{"compound": "WCr7", "space_group": "P2/m", "method": "GGA-PBE", "computed Eg [eV]": 0.0}
{"compound": "orthorhombic MgCu2SiSe4", "space_group": "Pmn2_1", "system": "-1.5% uniaxial strain parallel to [100]", "method": "DFT-LDA", "electron effective mass m* [m₀]": 0.11}
{"compound": "orthorhombic Al3As2Sb", "space_group": "Imm2", "system": "+2.4% [100] uniaxial strain, lateral dimensions fixed", "method": "DFT-LDA", "computed lowest direct bandgap [eV]": 1.221}
{"compound": "rock-salt InN", "space_group": "Fm-3m", "method": "GGA-PBE", "Debye characteristic temperature from elastic data [K]": 478.6, "observed": "InN (P63mc): Debye temperature 660 K (298 K)"}
{"compound": "epsilon-TaN", "space_group": "P-62m", "method": "r2SCAN meta-GGA", "formation energy [eV/atom]": -1.4, "observed": "TaN (hexagonal): formation enthalpy -252.5 kJ/mol"}
{"compound": "monoclinic ordered Sn0.5Ge0.3Si0.2", "space_group": "Cm", "method": "GGA-PBE", "formation energy [eV/atom]": 0.1}
{"compound": "AlGaAs2", "space_group": "P-4m2", "system": "+0.8% biaxial strain in the (001) plane", "method": "GGA-PBE", "average volume per atom [Å³/atom]": 24}
{"compound": "LiInO2", "space_group": "P63/mmc", "method": "GGA-PBEsol", "remark": "doubtful", "directionally averaged hole effective mass (harmonic mean) [m₀]": 1.802}
{"compound": "tetragonal SrSnO3", "space_group": "I4/mcm", "system": "+3% biaxial strain in the (100) plane", "method": "DFT-LDA", "computed Eg [eV]": 1.2, "observed": "SrSnO3 (Pnma): optical gap 3.88 eV (298 K, direct allowed, undoped sample, UV-visible absorption)"}
{"compound": "orthorhombic VSe", "space_group": "Cmcm", "system": "+2% isotropic strain within the (001) plane", "method": "MACE-MPA-0 (machine-learned potential)", "remark": "doubtful: it relaxed to a cell whose proportions differ from the given one's by over 8%", "average volume per atom [Å³/atom]": 18, "observed": "unstrained VSe (P63/mmc): volume 16.59 Å³/atom (diffraction)"}
{"compound": "hexagonal ZrTiInC", "space_group": "P-6m2", "method": "GGA-PBEsol", "formation energy [eV/atom]": -0.7}
{"compound": "trigonal InScNP", "space_group": "P3m1", "method": "GW (G₀W₀@PBE)", "computed lowest direct bandgap [eV]": 1.693}